Calculated properties

1. CaMgMnN2 in P-3m1: HSE theoretical E_gap 1.59 eV
2. Pb2ReO4F3 in Pmn21: r2SCAN+rVV10 volumetric mass density 7.66 g cm⁻³, cohesive energy 4.94 eV/atom
3. tetragonal Ti2AgZn in I4/mmm, no spin: r²SCAN formation enthalpy -0.02 eV/atom
4. tetragonal Cd3SiO5 in P4/nmm: DD-r2SCANH with spin-orbit coupling lowest direct band-to-band transition energy minus band gap in DD-r2SCANH 0.00 eV
5. tetragonal LiMnO2 in I-42d: r2SCAN+U max. atomic moment 3.19 Bohr magnetons, volume magnetization μ0M 0.00 T, lowest energy among non-FM spin configurations, referenced to FM -38 meV per magnetic atom; vs measured: LiMnO2 (Pmmn): ordered moment 3.69 μB (for Mn, at 11 K, by neutron diffraction, on a powder)
6. orthorhombic Hg3S2I2 in Imma: HSEsol theoretical direct band gap 2.43 eV, volumetric mass density 6.92 g cm⁻³, energy above the lowest-energy combination of other phases -10 meV per atom; vs measured: density 7.045 g/cm³ (orthorhombic, X-ray density)
7. monoclinic CoPd3Sn4 in Pm: r²SCAN formation enthalpy -0.33 eV/atom
8. rhombohedral MnFeO3 in R3: r2SCAN+U volumetric mass density 5.23 g cm⁻³; vs measured: MnFeO3 (bixbyite, Ia-3): density 4.945 g/cm³
9. hexagonal Sr4OCl6 in P6_3mc: r2SCAN+rVV10 formation enthalpy -3.00 eV/atom
10. PdPb7 in I4/m: r²SCAN mean atomic volume 29.2 Å³ per atom
11. La2PdSi3 in P6/mmm: r²SCAN volumetric mass density 5.89 g cm⁻³, energy above the lowest-energy combination of other phases -82 meV per atom, cohesive energy 5.31 eV/atom, electronic density of states at the Fermi level N(EF) 0.52 per eV per atom
12. rhombohedral ThVN3 in R3c: r²SCAN magnetic moment 0.00 μB per atom